First-principles data

compound  space group  system  theory  remark  result  observed
B2 ScCd  -  -  SevenNet-l3i5 (machine-learned potential)  -  arithmetic mean of the Voigt and Reuss shear moduli 17.61 GPa; isotropic Young's modulus in the Voigt–Reuss–Hill (VRH) scheme 48.17 GPa; elastic stiffness constant C11 72.04 GPa; elastic stiffness constant C12 55.08 GPa; elastic stiffness constant C44 28.59 GPa; Poisson's ratio (Voigt–Reuss–Hill average) 0.368  -
hexagonal ZrTe  P6̄m2, No. 187  (0001) biaxial strain, ε = -0.75%  revPBE  -  calculated band gap 0.00 eV  -
orthorhombic MgCdS₂O₈  Amm2, No. 38  -  PBE0@PBE  -  calculated smallest direct gap 7.058 eV  -
rhombohedral PtTe  R3̄m, No. 166  -  PBEsol  -  mean atomic volume 22.5 Å³ per atom  volume = 22.65 Å³/atom (diffraction)
CoNi3Si8  C2/m  +1% uniaxial strain along [010]  PBE  -  density of states within about 0.4 eV of the Fermi energy 0.222 states/eV per atom; E_strained − E_unstrained 0.750 meV/atom; uniaxial normal stress (compression negative) 1.821 GPa  -
BiSbSeTe2  P21/m  +2.4% biaxial strain in the (010) plane  PBE+D3(BJ)  -  E_strained − E_unstrained 7.025 meV/atom; half-trace of the in-plane stress tensor (compression negative) 1.399 GPa  -
HfTiSSe3  P3m1  at 3 GPa  rSCAN  doubtful  density of states within about 0.2 eV of the Fermi energy 0.131 states/eV per atom  -
Mg16EuAl12  I-43m  -  PBE+U  -  mean atomic volume 20.4 Å³ per atom  -
AgCuPdSn  Pm  +1.2% biaxial strain in the (100) plane  r2SCAN  -  longest Cu–X distance (X = first-shell neighbor) 3.059 Å; strain perpendicular to the (100) plane -1.554 %  -
Ag6PAs  P-6m2  -  PBE  -  density of states within about 0.2 eV of the Fermi energy 0.217 states/eV per atom  -
tetragonal BaN₂  I4/mmm, No. 139  -  PBEsol  -  ρ 5.160 g/cm3; average nearest-neighbor distance 1.709 Å; a-axis length 4.032 Å; unit-cell edge length c 6.546 Å; ⟨d⟩ from the Ba site to its 10 NNs 2.865 Å  -
cubic BN  -  -  PBEsol  -  calculated band gap 4.31 eV  band gap = 6.4 eV (zincblende, 300 K)
Ag2GaAlO4  C2/m  at 10 GPa  PBEsol  -  mean atomic volume 10.2 Å³ per atom  -
fluorite-type CoSi2  Fm-3m  +1.6% biaxial strain in the (001) plane, other dimensions held  PET-MAD-S 1.6 (machine-learned potential)  -  lowest zone-center optical phonon frequency (negative if imaginary) 276.6 cm^-1  -
monoclinic Cd₇SeSTe₅  Cm, No. 8  -  PET-MAD-S 1.6 (machine-learned potential)  -  lowest zone-center optical phonon frequency (negative if imaginary) 23.46 cm^-1  -
hexagonal close-packed Os  -  (112̄0)-plane biaxial strain: +3%, cell clamped out of plane  PBE  -  density of states within about 0.2 eV of the Fermi energy 0.678 states/eV per atom; average Fermi velocity 7.178 10⁵ m/s; E_strained − E_unstrained 72.64 meV/atom; half-trace of the in-plane stress tensor (compression negative) 25.12 GPa  -
tetragonal Cs₂NiO₂  I4/mmm, No. 139  (001) biaxial strain, ε = -2.4%  PBEsol  -  average electron effective mass 3.58 m0  -
MoHg6  Fm-3m  -  WC  doubtful  density of states within about 0.2 eV of the Fermi energy 0.381 states/eV per atom  -
tetragonal Ga₄AlAs₅  I4̄m2, No. 119  -  HSEsol  -  calculated band gap 1.19 eV  Al0.2Ga0.8As (alloy, F-43m): band gap = 1.7 eV (film, host layers of quantum well solar cell)
tetragonal Y₃Si₆N₁₁  P4bm, No. 100  (001) biaxial strain, ε = -1%  PBEsol  -  E_strained − E_unstrained 2.857 meV/atom; half-trace of the in-plane stress tensor (compression negative) -3.748 GPa  -
tetragonal La₂ScGaO₆  P4/mmm, No. 123  -  PBE  -  formation enthalpy -2.98 eV atom⁻¹  -
CrSe₂  -  2D slab, ΔL/L_0 = +4% along the in-plane direction orthogonal to a shortest lattice vector, other dimensions clamped  r2SCAN  -  density of states within about 0.2 eV of the Fermi energy 0.636 states/eV per atom; electron spin polarization in an energy window around E_F 71.80 %; maximum local spin moment 2.669 μ_B; E_strained − E_unstrained 9.613 meV/atom; uniaxial stress as force per unit width (positive for tension) 1.993 N/m  -
monoclinic In₂GaAs₃  Cm, No. 8  atomic ordering with Imm2 symmetry  PBEsol+D3(BJ)  -  mean atomic volume 25.9 Å³ per atom  -
cubic Ba₂ZrPbO₆  Fm3̄m, No. 225  (111) biaxial strain, ε = -1%  PBEsol  without LO-TO splitting  highest phonon wavenumber at q = 0 (without LO–TO splitting) 762 cm^-1  -